Simulation summary

1. ordered Zr0.5Ti0.5Cl4 (P2), +0.5% biaxial strain in the (001) plane: r2SCAN+D3(BJ) cell parameter a 6.101 Å, b 7.297 Å, c-axis lattice parameter 6.188 Å, D_calc 2.688 g/cc, average nearest-neighbor distance ⟨dNN⟩ 2.324 Å, shortest Ti–X distance (X in the first shell) 2.180 Å
2. 4H-SiC (P63mc), -1.5% biaxial strain in the (0001) plane: GGA-PBE cell parameter a 3.047 Å, c-axis lattice parameter 10.16 Å, D_calc 3.260 g/cc, average nearest-neighbor distance ⟨dNN⟩ 1.873 Å, shortest Si–X distance (X in the first shell) 1.872 Å, longest Si bond length in the first coordination shell 1.900 Å [experimental value: unstrained SiC (4H, P63mc): a = 3.079, c = 10.073 Å, density = 3.16 g/cm³]
3. Cd2Zn2S3Te (P3m1): GGA-PBEsol cell parameter a 4.033 Å, c-axis lattice parameter 13.54 Å, D_calc 5.044 g/cc, average nearest-neighbor distance ⟨dNN⟩ 2.437 Å
4. Zr4In2BO (P-3m1), at 4 GPa: GGA-PBEsol cell parameter a 3.355 Å, c-axis lattice parameter 14.43 Å, D_calc 7.335 g/cc, average nearest-neighbor distance ⟨dNN⟩ 2.478 Å, shortest In–X distance (X in the first shell) 3.047 Å, longest In bond length in the first coordination shell 3.355 Å
5. TiTaW2 (Cmm2): GGA-PBEsol cell parameter a 3.176 Å, b 4.537 Å, c-axis lattice parameter 9.010 Å, D_calc 15.26 g/cc, average nearest-neighbor distance ⟨dNN⟩ 2.717 Å
6. BiSbS3 (C2/m): PBE+D3(BJ) cell parameter a 14.22 Å, b 3.842 Å, c-axis lattice parameter 8.825 Å, D_calc 5.895 g/cc, average nearest-neighbor distance ⟨dNN⟩ 2.569 Å, conventional-cell β 93.61 °
7. ordered Ta0.5Nb0.5C (C2/m), +1.6% uniaxial strain along [001]: r²SCAN cell parameter a 10.45 Å, b 3.153 Å, c-axis lattice parameter 5.573 Å, D_calc 10.95 g/cc, average nearest-neighbor distance ⟨dNN⟩ 2.232 Å, shortest Ta–X distance (X in the first shell) 2.221 Å
8. ordered Si0.5Ge0.5 (P3m1): GGA-PBEsol cell parameter a 3.911 Å, c-axis lattice parameter 12.82 Å, D_calc 3.939 g/cc, average nearest-neighbor distance ⟨dNN⟩ 2.381 Å, minimum pair distance r_min around Si sites 2.346 Å
9. ordered W3Ga0.5Al0.5 (Pm-3): GGA-PBEsol cell parameter a 4.955 Å, D_calc 16.38 g/cc, average nearest-neighbor distance ⟨dNN⟩ 2.548 Å, shortest Ga–X distance (X in the first shell) 2.770 Å, longest Ga bond length in the first coordination shell 2.770 Å
10. NaSnN (P63mc), -2% uniaxial strain along [0001]: GGA-PBEsol cell parameter a 3.327 Å, c-axis lattice parameter 10.67 Å, D_calc 5.058 g/cc, average nearest-neighbor distance ⟨dNN⟩ 2.291 Å, shortest N–X distance (X in the first shell) 2.199 Å, longest N bond length in the first coordination shell 2.199 Å [experimental value: unstrained NaSnN (P63mc): a = 3.331, c = 10.892 Å (220 K, diffraction)]
11. ordered Hf0.5Zr0.5Se2 (C2/m): PBE+D3(BJ) cell parameter a 13.72 Å, b 3.730 Å, c-axis lattice parameter 6.448 Å, D_calc 6.674 g/cc, average nearest-neighbor distance ⟨dNN⟩ 2.669 Å, conventional-cell β 118.0 °
12. ordered GeS0.5Te0.5 (Cm), at 2 GPa: r²SCAN cell parameter a 7.357 Å, b 3.976 Å, c-axis lattice parameter 13.09 Å, D_calc 5.432 g/cc, average nearest-neighbor distance ⟨dNN⟩ 2.579 Å, shortest S–X distance (X in the first shell) 2.435 Å
13. ordered TiNb0.5Ta0.5Si2 (Pmmm), +1.6% biaxial strain in the (010) plane: GGA-PBE cell parameter a 3.634 Å, b 4.485 Å, c-axis lattice parameter 7.659 Å, D_calc 6.411 g/cc, average nearest-neighbor distance ⟨dNN⟩ 2.623 Å, shortest Si–X distance (X in the first shell) 2.606 Å
14. Ag2SiTeO6 (R3), +1.2% biaxial strain in the (0001) plane: LDA cell parameter a 5.027 Å, c-axis lattice parameter 16.38 Å, D_calc 6.494 g/cc, average nearest-neighbor distance ⟨dNN⟩ 1.922 Å, shortest Si–X distance (X in the first shell) 1.793 Å, longest Si bond length in the first coordination shell 1.821 Å
15. HfZrN (Cmmm), -3.6% biaxial strain in the (100) plane: GGA-PBE cell parameter a 7.712 Å, b 7.408 Å, c-axis lattice parameter 3.162 Å, D_calc 10.43 g/cc, average nearest-neighbor distance ⟨dNN⟩ 2.206 Å, shortest Zr–X distance (X in the first shell) 2.188 Å
16. TaCr7Co4As12 (Pm): GGA-PBE cell parameter a 5.571 Å, b 3.501 Å, c-axis lattice parameter 18.45 Å, conventional-cell β 90.00 °
17. NiCu4Zn5 (P4/mmm), -0.8% biaxial strain in the (001) plane: GGA-PBE cell parameter a 2.701 Å, c-axis lattice parameter 17.66 Å, D_calc 8.244 g/cc, average nearest-neighbor distance ⟨dNN⟩ 2.590 Å, shortest Zn–X distance (X in the first shell) 2.529 Å, longest Zn bond length in the first coordination shell 2.701 Å
18. δ′-Ti2N (I41/amd), at 5 GPa: GGA-PBEsol cell parameter a 4.080 Å, c-axis lattice parameter 8.676 Å, D_calc 5.048 g/cc, average nearest-neighbor distance ⟨dNN⟩ 2.020 Å, shortest Ti–X distance (X in the first shell) 2.020 Å, longest Ti bond length in the first coordination shell 2.045 Å [experimental value: Ti2N (P42/mnm) at ambient pressure: density = 4.91 g/cm³ (X-ray density); Ti2N (tetragonal ordered, I41/amd) at ambient pressure: a = 4.226, c = 8.452 Å (annealed at 800 K)]
19. LaAlGe (I41md): GGA-PBE cell parameter a 4.372 Å, c-axis lattice parameter 14.86 Å, D_calc 5.579 g/cc, average nearest-neighbor distance ⟨dNN⟩ 2.753 Å [experimental value: a = 4.334, c = 14.81 Å (LaPtSi-type tetragonal, single crystal, 250 K, single-crystal x-ray diffraction)]
20. pyrite-type PtSb2 (Pa-3): r²SCAN cell parameter a 6.503 Å, D_calc 10.59 g/cc, average nearest-neighbor distance ⟨dNN⟩ 2.697 Å [experimental value: a = 6.43 Å (cubic), density = 10.964 g/cm³ (300 K)]
21. ordered Mg0.5Zn0.5O (R-3m), -2% biaxial strain in the (0001) plane: GGA-PBE cell parameter a 2.977 Å, c-axis lattice parameter 30.07 Å, D_calc 5.255 g/cc, average nearest-neighbor distance ⟨dNN⟩ 2.116 Å, shortest Zn–X distance (X in the first shell) 2.144 Å, longest Zn bond length in the first coordination shell 2.154 Å
22. ordered Ga0.5Al0.5P (Pm), Pm order with 44% unlike pairs: GGA-PBEsol cell parameter a 6.677 Å, b 3.860 Å, c-axis lattice parameter 9.445 Å, D_calc 3.247 g/cc, average nearest-neighbor distance ⟨dNN⟩ 2.360 Å, conventional-cell β 90.04 °
23. AlB2-type HfB2 (P6/mmm), +3% uniaxial strain along [0001]: GGA-PBEsol cell parameter a 3.109 Å, c-axis lattice parameter 3.553 Å, D_calc 11.17 g/cc, average nearest-neighbor distance ⟨dNN⟩ 2.039 Å, shortest B–X distance (X in the first shell) 1.795 Å, longest B bond length in the first coordination shell 1.795 Å [experimental value: unstrained HfB2 (P6/mmm): density = 11.19 g/cm³; unstrained HfB2 (hexagonal, P6/mmm): a = 3.142, c = 3.476 Å]
24. Ga5AlN6 (R3), -0.8% uniaxial strain along [0001]: GGA-PBE cell parameter a 5.555 Å, c-axis lattice parameter 15.51 Å, D_calc 5.524 g/cc, average nearest-neighbor distance ⟨dNN⟩ 1.937 Å, shortest Al–X distance (X in the first shell) 1.906 Å, longest Al bond length in the first coordination shell 1.910 Å